First-principles data

DFT-PBE predicts that a (11-20)-oriented MgZn2S2Se surface (P3m1, no. 156) (film 7.9 angstroms in thickness) has a theoretical minimum vertical band gap of 2.451 eV. When bulk Ga2Se3 (α, sphalerite, F-43m) is measured, the smallest direct gap is 2.1 eV. HSE06@PBE predicts that a (0001)-oriented Ga2Se3 surface (P6_122, no. 178) (film 12.8 angstroms in thickness) has a theoretical minimum vertical band gap of 1.967 eV. DFT (r2SCAN) gives a (010)-oriented Al2In2BP5 surface (Cm, no. 8) (film 7.7 angstroms in thickness) a theoretical minimum vertical band gap of 1.586 eV. HSE06@PBE predicts that Ga2Te3 (Cc, no. 9) has a theoretical minimum vertical band gap of 1.201 eV. HSE06@PBE gives a two-dimensional crystal of InTeI (P2_1/c, no. 14) (N = 2 layers) a theoretical minimum vertical band gap of 2.611 eV. Measurements on bulk TlGaS2 (monoclinic, C2/c) find a smallest direct gap of 2.62 eV (single crystal, low temperature, exciton peak plus estimated exciton binding energy, exciton absorption). PBEsol+D3 gives a sheet of TlGaS2 (P3m1) (2 layers) a theoretical minimum vertical band gap of 0.455 eV. Experimentally, bulk TeO2 (alpha-TeO2 (paratellurite), P41212) has a smallest direct gap of 3.79 eV (powder, diffuse reflectance spectroscopy). hybrid DFT (HSE06) predicts that a (001)-oriented α-TeO2 surface (film 11.2 angstroms in thickness) has a theoretical minimum vertical band gap of 4.208 eV. Experiment gives bulk AgGaS2 (I-42d) a band gap of 2.65 eV. PBE+D3(BJ) gives a (110)-oriented chalcopyrite AgGaS2 surface (I-42d, no. 122) (film 10.0 angstroms in thickness) a theoretical minimum vertical band gap of 1.946 eV. DFT-PBEsol gives the (100) surface of SnGeO4 (Cmmm) (6.5 Å film) a theoretical minimum vertical band gap of 1.162 eV. HSE06@PBE predicts that KNaF2 (R-3m) has a theoretical minimum vertical band gap of 8.349 eV. DFT-PBE gives a (010)-oriented ordered Ga0.5Al0.5N surface (Cm, no. 8) (film 4.8 angstroms in thickness) a theoretical minimum vertical band gap of 1.556 eV. Experiment gives GaAl2N3 (alloy, P63mc) a band gap of 4.87 eV (film, optical transmittance and reflectance). HSE06@PBE gives a (010)-oriented GaAl2N3 surface (Imm2, no. 44) (film 14.1 angstroms in thickness) a theoretical minimum vertical band gap of 3.830 eV. HSEsol predicts that AgCuCl2 (P3m1) has a theoretical minimum vertical band gap of 1.944 eV. revPBE predicts that a (100)-oriented ordered AgBr0.5I0.5 surface (C2/m, no. 12) (film 19.2 angstroms in thickness) (remark: doubtful: the cells may differ in a second way, such as a distortion that only some of them made, so their differences needn't come from the stated change) has a theoretical minimum vertical band gap of 1.011 eV. Experiment gives MoO3 (orthorhombic alpha-MoO3, Pnma) a smallest direct gap of 3.2 eV (nanostructure, diffuse reflectance spectroscopy). HSE06@PBE gives a two-dimensional crystal of ε-MoO3 (N = 2 layers) a theoretical minimum vertical band gap of 4.188 eV. HSE06@PBE gives a two-dimensional crystal of ordered Sb2Se1.5Te1.5 (Pm, no. 6) (N = 2 layers) a theoretical minimum vertical band gap of 0.624 eV. When bulk GeSe2 (P21/c) is measured, the band gap is 2.5 eV (crystalline). hybrid DFT (HSE06) predicts that a (010)-oriented GeSe2 surface (Fdd2, no. 43) (film 22.1 angstroms in thickness) has a theoretical minimum vertical band gap of 1.988 eV. PBE+D3(BJ) gives the (11-20) surface of HgCd2S2Se (P3m1) (8.4 Å film) a theoretical minimum vertical band gap of 1.224 eV. HSE06@PBE gives a two-dimensional crystal of SnGeS2Se2 (Cm, no. 8) (1L) a theoretical minimum vertical band gap of 1.099 eV. hybrid DFT (HSE06) predicts that a two-dimensional crystal of GaGeTe (R-3m, no. 166) (1L) has a theoretical minimum vertical band gap of 1.659 eV. Experimentally, BN (hexagonal layered, P63/mmc) has a smallest direct gap of 6.36 eV (film, 300 K, photocurrent excitation spectroscopy). hybrid DFT (HSE06) predicts that rhombohedral BN has a theoretical minimum vertical band gap of 6.107 eV. HSE06@PBE gives a sheet of 2H-WTe2 (P63/mmc) (2 layers) a theoretical minimum vertical band gap of 1.612 eV. PBE+D3(BJ) gives a two-dimensional crystal of TiPt2S2Se4 (Cm, no. 8) (1L) a theoretical minimum vertical band gap of 0.677 eV. Experimentally, bulk SnO (P4/nmm) has a smallest direct gap of 2.5 eV. HSE06@PBE predicts that a two-dimensional crystal of SnO (Pbcm, no. 57) (N = 2 layers) has a theoretical minimum vertical band gap of 2.769 eV. DFT (LDA) predicts that a (11-20)-oriented ordered Cd0.5Zn0.5Te surface (R3m, no. 160) (film 6.6 angstroms in thickness) has a theoretical minimum vertical band gap of 1.601 eV. In experiments on ZrO2 (monoclinic, P21/c), the smallest direct gap is 5.3 eV (electron energy loss spectroscopy). HSE06@PBE gives ferroelectric orthorhombic ZrO2 a theoretical minimum vertical band gap of 6.021 eV. Experimentally, bulk In2O3 (Ia-3) has an optical gap of 3.7 eV. PBEsol+D3(BJ) predicts that a (0001)-oriented corundum-type In2O3 surface (R-3c, no. 167) (film 9.7 angstroms in thickness) has a theoretical minimum vertical band gap of 1.417 eV. HSE06@PBE gives a (010)-oriented ordered Ga0.5Al0.5As surface (Cm, no. 8) (film 6.0 angstroms in thickness) a theoretical minimum vertical band gap of 1.669 eV. In experiments on bulk CdTe (β, F-43m), the band gap is 1.44 eV (300 K). revPBE+D3(BJ) gives a (110)-oriented zinc blende CdTe surface (F-43m, no. 216) (film 7.0 angstroms in thickness) a theoretical minimum vertical band gap of 1.553 eV. HSE06@PBE predicts that a two-dimensional crystal of Sb2SeSTe (P2/m, no. 10) (N = 3 layers) has a theoretical minimum vertical band gap of 0.920 eV. In experiments on Ta2O5 (Amm2), the band gap is 4.0 eV (powder, diffuse reflectance). HSEsol gives Ta2O5 (Pmmn, no. 59) a theoretical minimum vertical band gap of 4.426 eV. HSE06@PBE predicts that a (11-20)-oriented ordered CdSe0.5Te0.5 surface (P3m1, no. 156) (film 8.9 angstroms in thickness) has a theoretical minimum vertical band gap of 2.169 eV.